First-principles data

As measured, Zr0.5Ti0.5O2 (alloy, Pbcn) has a band gap of 3.65 eV (diffuse reflectance at room temperature). ordered Zr0.5Ti0.5O2 (space group P4/mmm, tetragonal) was studied in LDA, where its theoretical band gap equals 1.2 eV. Within PBEsol, ZrSi5C3Ge3 (space group P3m1, trigonal) is found to have an enthalpy of formation of 0.2 eV per atom. Na2PtO6 (space group R-3, rhombohedral) was studied in PBE, where its unit-cell edge length a equals 6.120 Å, its c-axis lattice parameter equals 9.867 Å, its calculated density equals 5.246 g cm⁻³, its avg. NN distance rNN equals 1.735 Å, its shortest Pt nearest-neighbour distance equals 2.036 Å and its longest center-to-vertex distance in the Pt coordination polyhedron equals 2.036 Å. Within rev-vdW-DF2, ordered Ge0.25Sn0.75O (space group Cm, monoclinic) is found to have an enthalpy of formation of -1.3 eV per atom. Within PW91, a sheet of ordered Sb2S1.5Se0.5Te (remark: doubtful) is found to have an E_vac − E_CBM of 4.5 eV. Within PBE, ordered Mg0.5Zn0.5O (space group P4/mmm, tetragonal) (biaxial ε∥ = +1%, (001) plane) (remark: without LO-TO splitting) is found to have a highest Γ-point phonon frequency of 495 cm⁻¹. Mg2Zn2S3Se (space group P3m1) was studied in LAK (remark: doubtful: the cell isn't fully relaxed), where its conduction-band effective mass equals 0.24 m0. Zn2AsI (space group P-6m2, hexagonal) was studied in PET-OMAD-S (machine-learned potential), where its enthalpy of formation equals -0.1 eV per atom. Within LDA, Cr2Nb3N5 (space group P-6m2) is found to have a calculated density of 7.958 g cm⁻³, an avg. NN distance rNN of 2.113 Å, a unit-cell edge length a of 2.837 Å, a c-axis lattice parameter of 13.55 Å and a mean bond length between the Cr site and its 6 nearest neighbours of 2.053 Å. Within PBEsol, CuCoO2 (space group P4/mmm, tetragonal) (remark: not the ground state) is found to have a net magnetization of 0.0 μB/atom. GaAl2NP2 (space group P3m1) was studied in PET-MAD-S 1.6+D3(BJ) (machine-learned potential), where its atomic volume equals 17 A^3/atom. ordered Ge0.5Si0.5O2 (space group F-43m, cubic) (under 1.5 GPa pressure) was studied in PBEsol, where its calculated density equals 2.448 g cm⁻³. In8TeSSe6 (space group Cm) (-1.6% biaxial strain in the (100) plane) was studied in r²SCAN+D3(BJ), where its longest center-to-vertex distance in the In coordination polyhedron equals 2.786 Å. Within PBE, ordered Hf0.5Zr0.5 (space group Pm-3m, cubic) is found to have an enthalpy of formation of 0.1 eV per atom. Ta3Nb4WC4 (space group P3m1) was studied in MACE-MPA-0 (machine-learned potential), where its atomic volume equals 14 A^3/atom. Within PBEsol, MgZn2O3 (space group P3m1, trigonal) is found to have a unit-cell edge length a of 3.254 Å, a c-axis lattice parameter of 15.52 Å, a calculated density of 4.737 g cm⁻³, an avg. NN distance rNN of 1.973 Å, a shortest Zn nearest-neighbour distance of 1.975 Å and a longest center-to-vertex distance in the Zn coordination polyhedron of 1.989 Å. Within LDA, ZnIn2Te4 (space group I-4) (+1% biaxial strain in the (001) plane) is found to have an atomic volume of 32 A^3/atom. Hg3SSeTe (space group P3m1, trigonal) (biaxial ε∥ = +0.8%, (0001) plane) was studied in PBE, where its atomic volume equals 32 A^3/atom. Within PBE+U, Cd7NiO8 (space group Cm, monoclinic) is found to have a largest local spin magnetic moment μ_spin of 1.810 μ_B. Within PBE+U, K3NiCrO4 (space group Cmcm, orthorhombic) is found to have an atomic volume of 17 A^3/atom. AlGaCO (space group R3m) (at 20 GPa) was studied in MACE-MPA-0 (machine-learned potential), where its frequency of the lowest Γ-point optical mode (negative values denote imaginary frequencies) equals 124.9 cm⁻¹. ordered Cd0.5Zn0.5S0.5Se0.5 (space group P3m1, trigonal) (biaxial ε∥ = -0.75%, (0001) plane) was studied in Stillinger-Weber (force field), where its atomic volume equals 23 A^3/atom. Within r²SCAN+D4, Ag4Cd2CS2 (space group P4/mmm, tetragonal) (under 1.5 GPa pressure) (remark: doubtful) is found to have a near-Fermi-level density of states (DOS, window half-width ≈ 0.2 eV) of 0.337 states/eV per atom. ordered PbZr0.5Ti0.5O3 (space group P4mm, tetragonal) ([110] axis strained uniaxially by -2%) was studied in SCAN (remark: doubtful), where its conduction-band effective mass equals 0.88 m0. As measured, unstrained TiO2 (rutile, P42/mnm) has a highest zone-centre phonon of 826 cm⁻¹ (B2g, highest Raman-active mode). TiO2 (space group P3121) (on the lattice of SnO2) was studied in PBEsol (remark: without LO-TO splitting), where its highest Γ-point phonon frequency equals 936 cm⁻¹. Within PET-OMat-S (machine-learned potential), MnPtNi2 (space group Pmmm) is found to have an enthalpy of formation of -0.1 eV per atom. rutile WO2 (space group P42/mnm) was studied in LDA, where its near-Fermi-level density of states (DOS, window half-width ≈ 0.2 eV) equals 0.299 states/eV per atom. ordered Mg0.5Cd0.5Te (space group P-4m2, tetragonal) was studied in PBE, where its atomic volume equals 35 A^3/atom. ordered In0.4Ga0.6N (space group R3m, rhombohedral) was studied in PBEsol, where its Voigt–Reuss–Hill shear modulus equals 73.50 GPa, its E_VRH equals 191.2 GPa, its second-order elastic constant C11 equals 274.8 GPa, its second-order elastic constant C12 equals 102.5 GPa and its second-order elastic constant C13 equals 87.45 GPa. In experiments on K2Te (Fm-3m), a = 8.17 Å (cF12) and the density is 2.52 g/cm³ (fluorite, pycnometric). Within PBE, K2Te (space group Fm-3m, cubic) is found to have a unit-cell edge length a of 8.237 Å, a calculated density of 2.446 g cm⁻³ and an avg. NN distance rNN of 3.567 Å. Within GFN1-xTB (tight binding), NiAs-type AlP (space group P63/mmc) (+1% biaxial strain in the (0001) plane, other dimensions held) is found to have an energy relative to the unstrained structure of 2.096 meV/atom and a mean in-plane stress σ∥ (positive = tensile) of 1.725 GPa. Hf2Ta3C5 (space group R-3m, rhombohedral) ([1-100] axis strained uniaxially by -0.5%) was studied in revTPSS, where its near-Fermi-level density of states (DOS, window half-width ≈ 0.2 eV) equals 0.249 states/eV per atom.